{"compound": "Be2Br3F", "space_group": "P-31m", "method": "HSE06 hybrid DFT", "computed direct band gap [eV]": 6.54}
{"compound": "double perovskite Ba2MgMoO6", "method": "HSE06 hybrid DFT", "computed direct band gap [eV]": 3.62, "calculated density [g cm⁻³]": 6.19, "formation energy ΔEcp relative to the most competing phases [meV atom⁻¹]": -23, "observed": "band gap = 2.7 eV (powder, diffuse reflectance)"}
{"compound": "CaAl2Se4", "space_group": "I422", "method": "r2SCAN meta-GGA", "computed direct band gap [eV]": 3.57}
{"compound": "Ca2BiVO6", "space_group": "Cmc21", "method": "HSE06 hybrid DFT", "computed direct band gap [eV]": 4.21}